First-principles data

| Formula | Symmetry | System | Method | Remark | Result | experimental value |
|---|---|---|---|---|---|---|
| GaInSe2 | - | atomically thin sheet, biaxial strain ε∥ = +1.2% | HSE06@PBE | doubtful | ionization potential 6.41 eV | - |
| Cr2Se3 | R-3 | - | DFT (PBEsol) | - | density of states within about 0.2 eV of the Fermi level 0.135 states/eV per atom; largest spin moment on one atom 2.536 μB | ordered moment = 2.6 μB (for Cr, 6.5 K, quoted from the magnetic structure study of Adachi et al.) |